Computed values

orthorhombic O48 Pb15 Sr1 Zr16 (#44) by HSE -> volume 14.5 Å³/atom
RhAuSn2 (P-3m1) by r2SCAN+rVV10 -> volume 20.4 Å³/atom
tetragonal Co1 La2 Sb4 (#115) by r²SCAN -> volume 28.1 Å³/atom
rhombohedral Ca1 F6 Si1 (#148) by r2SCAN+rVV10 -> volume 12.5 Å³/atom
tetragonal O4 Rh1 Sr2 (#139) by r²SCAN -> volume 13.7 Å³/atom
orthorhombic N4 Ti6 Zn1 (#63) by r2SCAN+rVV10 -> volume 11.2 Å³/atom
orthorhombic Sc3 Te1 (#63) by r2SCAN+rVV10 -> volume 23.5 Å³/atom
CrB-type VB by r²SCAN -> volume 9.0 Å³/atom [experimental value: volume = 9.16 Å³/atom (295 K, diffraction)]
orthorhombic Cu4 Er3 Ge4 (#71) by r²SCAN -> volume 17.0 Å³/atom [experimental value: volume = 17.19 Å³/atom (diffraction)]
rhombohedral C3 Tl2 Zr5 (#166) by r²SCAN -> volume 17.4 Å³/atom
monoclinic C36 Ga11 N12 Sc1 Si36 (#8) by r²SCAN -> volume 10.6 Å³/atom
rhombohedral As1 Cu1 Ge1 Te1 (#160) by r²SCAN -> volume 24.5 Å³/atom
Mg8Cd3BeS12 (P1) by r2SCANh -> volume 22.4 Å³/atom
orthorhombic As1 Cu3 Te4 (#31) by r²SCAN -> volume 26.4 Å³/atom
LiMgTa2N4 (I-4m2) by r²SCAN -> volume 10.0 Å³/atom
orthorhombic C1 Sn1 Zr3 (#63) by r2SCAN+rVV10 -> volume 18.9 Å³/atom